DFT results

KMgP in P4/nmm, no. 129, biaxially strained by -1.5% in the (110) plane by PBEsol (remark: without LO-TO splitting) => highest-frequency Γ mode without LO–TO splitting 346 cm⁻¹
bismuth iodide in P-3, no. 147 by HSE06@PBE => theoretical band gap 3.06 eV [experiment: BiI3 (layered rhombohedral): band gap = 1.67 eV (indirect)]
Al3PAs2 in P3m1, no. 156, pressure: 3 GPa by revPBE+D3 => theoretical band gap 1.41 eV
HgNBr in P2_1/c, no. 14, pressure: 4 GPa by PBE => V/N 25.3 A^3/atom
Zr2NbC3 in Immm, on the lattice of Ta2NbC3 by PBE => mean nearest-neighbour (NN) spacing 2.223 angstrom, average of the 6 shortest interatomic distances from the Zr site 2.253 angstrom
ThCr2Si2-type LaCo2P2 in I4/mmm, no. 139, biaxially strained by +2% in the (110) plane by PBEsol => strain perpendicular to the (110) plane -1.530 %
NiAs-type beryllium selenide by LDA (remark: without LO-TO splitting) => highest-frequency Γ mode without LO–TO splitting 518 cm⁻¹ [experiment: BeSe (F-43m): highest zone-centre phonon = 501 cm⁻¹ (film, Raman scattering)]
ZnHgSeTe in R3m, on the lattice of CdHgSeTe by PBE => mean nearest-neighbour (NN) spacing 2.741 angstrom, average of the 4 shortest interatomic distances from the Zn site 2.733 angstrom
chromium dibromide in C2/m, no. 12 by PBE+D3(BJ) (remark: not the ground state) => total magnetic moment per atom 1.33 μB per atom
Hg6SSe2Te3 in P3m1, no. 156 by PBEsol => ΔH_f -0.14 eV/atom
In3GaSe3S, sheet, -1.5% biaxial strain in its plane by HSE06 (remark: doubtful) => valence band maximum below the vacuum level 6.51 eV
Ti6CN5 in C2/m, no. 12 by PBE => lattice constant a 9.532 angstrom, unit-cell parameter b 4.256 angstrom, c-axis lattice parameter 6.031 angstrom, crystallographic density D_x 5.283 g/cm3, mean nearest-neighbour (NN) spacing 2.118 angstrom, lattice angle β of the conventional cell 108.4 °
copper indium selenophosphate, freestanding sheet, uniaxial ε = +1% along the shortest lattice translation by PBEsol (remark: doubtful) => hole eff. mass (directional harmonic avg.) 0.511 m_0
willemite-II Si3N4 in I-43d, -0.5% biaxial strain in the (001) plane by PBEsol => lowest Γ-point phonon frequency excluding acoustic modes (imaginary reported as negative) 271.2 cm⁻¹, mean clamped-ion dielectric constant 4.737 [experiment: unstrained Si3N4 (amorphous): electronic permittivity = 4.2]
B8N5P3 in P3m1, no. 156 by r2SCAN+D3(BJ) => V/N 10.4 A^3/atom
Pb2ZrTiO6 in R3m by PBEsol (remark: doubtful: it includes the strain energy of another functional's geometry) => ΔH_f -2.44 eV/atom